Simulation summary

## Cs$_2$S$_2$O$_5$ (space group P1, no. 1)
DFT-PBEsol results
density: 3.283 g/cc
mean distance to the closest neighbouring atom: 1.864 angstrom
lattice parameter b: 5.580 angstrom
unit cell dimension c: 7.596 angstrom
mean interatomic distance between sulfur and its 2 nearest neighbouring atoms: 1.500 angstrom

## Hf$_3$Sn (space group P6$_3$/mmc, no. 194)
DFT (r2SCAN) results
density: 12.65 g/cc
mean distance to the closest neighbouring atom: 3.116 angstrom
unit-cell parameter a: 6.245 angstrom
unit cell dimension c: 5.086 angstrom
mean Hf-site bond distance (CN = 12): 3.120 angstrom

## BaCaPdCd (space group R3m)
DFT (r2SCAN) results
density: 5.100 g/cc
mean distance to the closest neighbouring atom: 3.023 angstrom
unit-cell parameter a: 5.089 angstrom
unit cell dimension c: 17.26 angstrom
mean Ca-site bond distance (CN = 6): 3.029 angstrom

## CuAuS$_4$Cl$_2$ (space group C2, no. 5)
r²SCAN+D3(BJ) results
density: 4.091 g/cc
mean distance to the closest neighbouring atom: 2.110 angstrom
unit-cell parameter a: 10.91 angstrom
lattice parameter b: 8.114 angstrom
unit cell dimension c: 4.215 angstrom
interaxial angle β in the conventional cell: 91.47 °

## Nb$_2$Pd (space group I4/mcm, no. 140)
DFT (r2SCAN) results
density: 9.276 g/cc
mean distance to the closest neighbouring atom: 2.664 angstrom
unit-cell parameter a: 6.373 angstrom
unit cell dimension c: 5.153 angstrom
mean Pd-site bond distance (CN = 10): 2.713 angstrom

## GaP (space group P42/mnm)
DFT (r2SCAN) results
density: 3.919 g/cc
mean distance to the closest neighbouring atom: 2.341 angstrom
unit-cell parameter a: 6.652 angstrom
unit cell dimension c: 3.857 angstrom
shortest Ga–X distance (X any atom): 2.341 angstrom
measured: GaP (zinc blende, F-43m): density = 4.138 g/cm³

## Ga$_5$AlP$_4$Bi$_2$ (space group Pmm2, no. 25)
DFT (r2SCAN) results
density: 5.364 g/cc
mean distance to the closest neighbouring atom: 2.437 angstrom
unit-cell parameter a: 4.050 angstrom
lattice parameter b: 12.19 angstrom
unit cell dimension c: 5.754 angstrom
mean Bi-site bond distance (CN = 4): 2.652 angstrom

## ZrO$_2$ (space group R-3m, no. 166)
r²SCAN+D3(BJ) results
density: 5.425 g/cc
mean distance to the closest neighbouring atom: 2.141 angstrom
unit-cell parameter a: 3.412 angstrom
unit cell dimension c: 22.44 angstrom
mean O-site bond distance (CN = 3): 2.146 angstrom
measured: ZrO2 (phase not stated): density = 6.1 g/cm³ (ceramic, approximate value)

## Cd$_3$InGa$_2$Sb$_3$S$_3$ (space group Cm, no. 8)
DFT (r2SCAN) results
density: 5.168 g/cc
mean distance to the closest neighbouring atom: 2.510 angstrom
unit-cell parameter a: 7.484 angstrom
lattice parameter b: 12.97 angstrom
unit cell dimension c: 7.402 angstrom
interaxial angle β in the conventional cell: 109.6 °

## Au$_2$N$_2$C$_2$SO (space group Pm, no. 6)
rVV10 results
density: 5.662 g/cc
mean distance to the closest neighbouring atom: 1.464 angstrom
unit-cell parameter a: 3.440 angstrom
interaxial angle β in the conventional cell: 94.49 °
mean Au-site bond distance (CN = 2): 2.054 angstrom

## La$_6$Ge$_2$Se$_3$S (space group C2, no. 5)
DFT (r2SCAN) results
density: 5.955 g/cc
mean distance to the closest neighbouring atom: 3.038 angstrom
unit-cell parameter a: 7.519 angstrom
lattice parameter b: 13.03 angstrom
unit cell dimension c: 7.517 angstrom
interaxial angle β in the conventional cell: 109.1 °

## Hg$_3$SSe$_2$ (space group I-4m2, no. 119)
DFT (r2SCAN) results
density: 7.730 g/cc
mean distance to the closest neighbouring atom: 2.627 angstrom
unit-cell parameter a: 4.316 angstrom
unit cell dimension c: 18.26 angstrom
mean Hg-site bond distance (CN = 4): 2.641 angstrom

## BaSr$_7$Sn$_{16}$ (space group Pm, no. 6)
DFT-PBEsol results
density: 5.916 g/cc
mean distance to the closest neighbouring atom: 3.103 angstrom
unit-cell parameter a: 9.167 angstrom
lattice parameter b: 7.015 angstrom
unit cell dimension c: 11.57 angstrom
interaxial angle β in the conventional cell: 90.64 °

## 2H-WTe$_2$
r²SCAN+rVV10 results
remark: doubtful: two programs disagree under rev-vdW-DF2
density: 9.405 g/cc
unit cell dimension c: 14.24 angstrom
measured: WTe2 (Pmn21): density = 9.43 g/cm³

## Cu$_3$BiS$_4$ (space group P-43m, no. 215)
DFT (r2SCAN) results
density: 5.413 g/cc
mean distance to the closest neighbouring atom: 2.330 angstrom
unit-cell parameter a: 5.451 angstrom
mean Bi-site bond distance (CN = 4): 2.596 angstrom

## Mg$_5$In (space group P-62m, no. 189)
DFT (r2SCAN) results
density: 2.910 g/cc
mean distance to the closest neighbouring atom: 3.155 angstrom
unit-cell parameter a: 5.504 angstrom
unit cell dimension c: 5.140 angstrom
mean Mg-site bond distance (CN = 12): 3.168 angstrom

## scheelite-type YVO$_4$
DFT (r2SCAN) results
density: 4.781 g/cc
mean distance to the closest neighbouring atom: 1.827 angstrom
unit-cell parameter a: 5.028 angstrom
unit cell dimension c: 11.20 angstrom
mean Y-site bond distance (CN = 8): 2.368 angstrom
measured: a = 5.032, c = 11.233 Å (powder, synchrotron X-ray diffraction); YVO4 (I41/amd): density = 4.22 g/cm³ (298 K)

## Sn$_2$SiGe (space group Imm2, no. 44)
DFT (r2SCAN) results
density: 5.028 g/cc
mean distance to the closest neighbouring atom: 2.514 angstrom
unit-cell parameter a: 4.272 angstrom
lattice parameter b: 14.13 angstrom
unit cell dimension c: 7.398 angstrom
mean interatomic distance between germanium and its 4 nearest neighbouring atoms: 2.589 angstrom

## B6Si (space group R-3m)
DFT (r2SCAN) results
density: 2.361 g/cc
mean distance to the closest neighbouring atom: 1.785 angstrom
unit-cell parameter a: 6.171 angstrom
unit cell dimension c: 11.90 angstrom
mean interatomic distance between silicon and its 3 nearest neighbouring atoms: 1.951 angstrom
measured: B6Si (orthorhombic, Pnnm): density = 2.47 g/cm³

## ZrPtPdAu (space group Pmmm)
DFT (r2SCAN) results
density: 14.39 g/cc
mean distance to the closest neighbouring atom: 2.809 angstrom
unit-cell parameter a: 3.961 angstrom
lattice parameter b: 3.985 angstrom
unit cell dimension c: 4.310 angstrom
mean Pt-site bond distance (CN = 12): 2.890 angstrom

## W$_2$SnSeS$_4$Te (space group Cm, no. 8)
r²SCAN+rVV10 results
density: 6.867 g/cc
mean distance to the closest neighbouring atom: 2.488 angstrom
unit-cell parameter a: 17.14 angstrom
lattice parameter b: 3.361 angstrom
unit cell dimension c: 7.264 angstrom
interaxial angle β in the conventional cell: 108.3 °

## SrAg$_2$GeP (space group I4mm, no. 107)
DFT (r2SCAN) results
density: 6.496 g/cc
mean distance to the closest neighbouring atom: 2.647 angstrom
unit-cell parameter a: 4.377 angstrom
unit cell dimension c: 10.86 angstrom
mean Ag-site bond distance (CN = 4): 2.677 angstrom

## SnGe$_2$Si$_2$C (space group P1, no. 1)
DFT (r2SCAN) results
density: 4.800 g/cc
mean distance to the closest neighbouring atom: 2.121 angstrom
unit-cell parameter a: 6.523 angstrom
lattice parameter b: 6.529 angstrom
unit cell dimension c: 6.571 angstrom
mean interatomic distance between germanium and its 2 nearest neighbouring atoms: 2.311 angstrom

## HfZr4Au (space group P4/mmm)
DFT (r2SCAN) results
density: 9.310 g/cc
mean distance to the closest neighbouring atom: 3.078 angstrom
unit-cell parameter a: 3.223 angstrom
unit cell dimension c: 12.71 angstrom
mean Au-site bond distance (CN = 12): 3.063 angstrom

## double perovskite Ba$_2$ZnWO$_6$
DFT (r2SCAN) results
density: 7.672 g/cc
mean distance to the closest neighbouring atom: 2.138 angstrom
unit-cell parameter a: 8.126 angstrom
mean Ba-site bond distance (CN = 12): 2.875 angstrom
measured: a = 8.118 Å (diffraction)

## HfNbMo$_2$N$_4$ (space group P2/m, no. 10)
DFT-PBEsol results
density: 10.33 g/cc
mean distance to the closest neighbouring atom: 2.188 angstrom
unit-cell parameter a: 4.979 angstrom
lattice parameter b: 2.920 angstrom
unit cell dimension c: 5.741 angstrom
interaxial angle β in the conventional cell: 90.03 °

## CaInGe (space group P3m1, no. 156)
DFT (r2SCAN) results
density: 4.853 g/cc
mean distance to the closest neighbouring atom: 2.816 angstrom
unit-cell parameter a: 4.414 angstrom
unit cell dimension c: 4.614 angstrom
mean Ca-site bond distance (CN = 12): 3.453 angstrom

## LaHBr$_2$ (space group R3m, no. 160)
HSE06+D3 results
density: 4.782 g/cc
mean distance to the closest neighbouring atom: 2.711 angstrom
unit-cell parameter a: 4.096 angstrom
unit cell dimension c: 21.49 angstrom
mean Br-site bond distance (CN = 6): 3.056 angstrom

## RhNiAg$_4$ (space group Pmmm, no. 47)
DFT-PBEsol results
density: 10.90 g/cc
mean distance to the closest neighbouring atom: 2.711 angstrom
unit-cell parameter a: 2.736 angstrom
lattice parameter b: 3.928 angstrom
unit cell dimension c: 8.406 angstrom
mean Ni-site bond distance (CN = 12): 2.745 angstrom

## LuZrZnCd (space group I4/mmm, no. 139)
DFT (r2SCAN) results
density: 8.697 g/cc
mean distance to the closest neighbouring atom: 3.000 angstrom
unit-cell parameter a: 4.849 angstrom
unit cell dimension c: 14.42 angstrom
mean Lu-site bond distance (CN = 14): 3.239 angstrom

## Cu$_2$SnS$_3$ (space group Cmc2$_1$, no. 36)
DFT (r2SCAN) results
density: 4.733 g/cc
mean distance to the closest neighbouring atom: 2.314 angstrom
unit-cell parameter a: 11.44 angstrom
lattice parameter b: 6.618 angstrom
unit cell dimension c: 6.338 angstrom
mean interatomic distance between tin and its 4 nearest neighbouring atoms: 2.459 angstrom
measured: a = 11.457, b = 6.627, c = 6.322 Å (laboratory powder XRD, on the paper's own axes); Cu2SnS3 (cubic, F-43m): density = 4.69 g/cm³ (X-ray density)

## C2V3Mo (space group P-3m1)
DFT (r2SCAN) results
density: 6.740 g/cc
mean distance to the closest neighbouring atom: 2.036 angstrom
unit-cell parameter a: 5.854 angstrom
unit cell dimension c: 4.530 angstrom
mean interatomic distance between vanadium and its 3 nearest neighbouring atoms: 2.032 angstrom
mean interatomic distance between molybdenum and its 3 nearest neighbouring atoms: 2.071 angstrom